thortveitite-type scandium pyrogermanate, (110) surface, d$_{slab}$ = 5.1 Å by HSE06 => calculated E$_g$ 5.56 eV
WCoPt$_2$ in #139, (100) surface, d$_{slab}$ = 3.8 Å by HSE06 => calculated E$_g$ 0.00 eV
CsSnS3 in P-1, (110) surface, 7.2 Å film by PBEsol => calculated E$_g$ 2.00 eV; vs experimental value: bulk CsSnS3 (triclinic, P-1): band gap 2.44 eV
BeSnSb2 in I-42d, (110) surface, 19.2 Å film by PBEsol => calculated E$_g$ 0.00 eV
cesium tetrafluoroarsenate(III) in #5, (100) surface, d$_{slab}$ = 15.2 Å by HSE06 => calculated E$_g$ 6.21 eV
TiTaAl in P63/mmc, (10-10) surface, 7.9 Å film by PBEsol => calculated E$_g$ 0.00 eV
BaTa$_4$O$_6$ in #123 by optB86b-vdW => calculated E$_g$ 0.00 eV
BaGa in #194, (11-20) surface, d$_{slab}$ = 8.4 Å by HSE06 => calculated E$_g$ 0.00 eV
FeRh5Ga4 in P4/mmm, (101) surface, 11.7 Å film by HSE06 => calculated E$_g$ 0.00 eV
PdAlPb in #216 by r2SCAN => calculated E$_g$ 0.00 eV
Sc$_2$SnO$_2$ in #139, (100) surface, d$_{slab}$ = 5.3 Å by PBEsol => calculated E$_g$ 0.00 eV
HfZrN$_2$O in #107, (100) surface, d$_{slab}$ = 4.0 Å by r2SCAN+SOC => calculated E$_g$ 3.42 eV
RbTiSe2, (001) film, about 8 Å thick (on the ordered crystal's own axes), with S for the outermost Se by HSE06 => calculated E$_g$ 1.35 eV
Hf$_3$Ti$_2$In$_3$ in #193, (10-10) surface, d$_{slab}$ = 14.2 Å by HSE06 => calculated E$_g$ 0.00 eV
Sc3Ru2Ni in P4/mmm, (110) surface, 6.7 Å film by PBEsol => calculated E$_g$ 0.00 eV
La$_2$OSe$_2$ in #36 by PBEsol => calculated E$_g$ 1.77 eV
Hf$_{10}$ZrTiSn$_4$Ge$_2$ in #44 by r2SCAN => calculated E$_g$ 0.00 eV
CaAu$_2$GaAl in #119, (100) surface, d$_{slab}$ = 8.3 Å by HSE06 => calculated E$_g$ 0.00 eV
Mg3Y3IrPt2 in P-62m, (10-10) surface, 6.3 Å film by HSE06 => calculated E$_g$ 0.00 eV
SrIrCoB2 in I-4m2, (100) surface, 5.6 Å film by HSE06 => calculated E$_g$ 0.00 eV
ordered Cs$_{0.5}$Rb$_{0.5}$F$_2$ in #65 by HISS+SOC => calculated E$_g$ 0.00 eV
Ta$_2$MoGa in #123, (110) surface, d$_{slab}$ = 7.0 Å by rMS-RPBEl => calculated E$_g$ 0.00 eV
Nb$_3$CoSb in #11 by PBEsol+DMFT => calculated E$_g$ 0.00 eV
BaScSi in P4/nmm by HSE06 => calculated E$_g$ 0.00 eV
CoAu$_3$Cu$_2$Sn$_6$ in #12, (100) surface, d$_{slab}$ = 13.0 Å by HSE06 => calculated E$_g$ 0.00 eV
tetragonal sodium alanate by evGW0@PBEsol => calculated E$_g$ 7.17 eV
CuAgIn$_{12}$Bi$_2$ in #139 by PBEsol => calculated E$_g$ 0.00 eV
RbY$_2$TlS$_4$ in #187, (11-20) surface, d$_{slab}$ = 10.0 Å by HISS => calculated E$_g$ 3.23 eV
Ba3GeO in Pnma, (100) surface, 11.3 Å film by PBEsol (remark: doubtful: the gap is so narrow that the bands may be crossed or inverted) => calculated E$_g$ 0.07 eV; vs experimental value: bulk Ba3GeO (orthorhombic inverse perovskite, Pnma): band gap 0.58 eV (ceramic, 300 K, diffuse reflectance)
IrNiCuAl in #216, (110) surface, d$_{slab}$ = 6.2 Å by HSE06 => calculated E$_g$ 0.00 eV
Ni$_2$CuS$_6$ in #12 by PBEsol+DMFT => calculated E$_g$ 0.00 eV
ZrPd$_6$Au$_2$ in #12 by r2SCAN => calculated E$_g$ 0.00 eV